First-principles data

Sc2NbSi2 (P4/mbm) by DFT (r2SCAN) → bulk modulus 116 GPa
Ba11As4Se5 (C2) by DFT (r2SCAN) → bulk modulus 32 GPa
K3Si2C12 (P-3m1) by DFT (r2SCAN) → bulk modulus 87 GPa
InAl3P4 (I-42m) by DFT (r2SCAN) → bulk modulus 85 GPa
Mg4Zn3O7 (P63) by DFT (r2SCAN) → bulk modulus 135 GPa
SrNd2Ga2O7 (P1) by DFT (r2SCAN) → bulk modulus 160 GPa
ScGa2RhO6 (P21/m) by DFT (r2SCAN) → bulk modulus 171 GPa
CuPt7Sn8Te8 (P1) by r2SCAN+rVV10 → bulk modulus 103 GPa
CoZn (Pmma) by DFT-PBEsol → bulk modulus 166 GPa
Eu2BiO (I4/mcm) by r2SCAN+rVV10 → bulk modulus 46 GPa
brownmillerite-type Ca2Al2O5 by DFT (r2SCAN) → bulk modulus 155 GPa
Hf16AgC12S8 (P-3m1) by DFT (r2SCAN) → bulk modulus 96 GPa
NaHf3N4 (P63/mmc) by DFT (r2SCAN) → bulk modulus 167 GPa
BaZn2Ga2N4 (P42/m) by DFT-PBEsol → bulk modulus 137 GPa
Co2N (Pnnm) by DFT (r2SCAN) → bulk modulus 197 GPa
LiAuSi (F-43m) by DFT (r2SCAN) → bulk modulus 84 GPa
Y4Al4O11 (P1) by DFT (r2SCAN) → bulk modulus 186 GPa
NbNi (R-3m) by DFT (r2SCAN) → bulk modulus 209 GPa
Pt6TlGa5 (P-62m) by DFT (r2SCAN) → bulk modulus 146 GPa
BeMoO4 (P3121) by DFT (r2SCAN) → bulk modulus 15 GPa
Al2SnS4 (Pnna) by r2SCAN+rVV10 → bulk modulus 27 GPa
ZnMnAs2O7 (P21/c) by r2SCAN+U → bulk modulus 118 GPa
LiRhAl2 (Cmme) by DFT-PBEsol → bulk modulus 125 GPa
RuPd (P4/nmm) by DFT (r2SCAN) → bulk modulus 236 GPa
KZr2CO2 (P-3m1) by DFT (r2SCAN) → bulk modulus 140 GPa
Ba3Sr2Sn4O13 (Cmcm) by r2SCAN+rVV10 → bulk modulus 151 GPa
Mg3HgSn2Se8 (C2/m) by r2SCAN+rVV10 → bulk modulus 48 GPa
EuAg15BeAl7B8O32 (P1) by DFT (r2SCAN) → bulk modulus 155 GPa
CaFe2O4 (Cmcm) by r2SCAN+U → bulk modulus 178 GPa; vs experiment: CaFe2O4 (Pnma): bulk modulus = 181 GPa (synchrotron powder diffraction in a diamond anvil cell)
Na2SbOF5 (Pmn21) by r2SCAN+rVV10 → bulk modulus 40 GPa
HfZrO4 (P21) by DFT (r2SCAN) → bulk modulus 214 GPa
Pr2Ti3O8Cl2 (Pbcn) by DFT (r2SCAN) → bulk modulus 91 GPa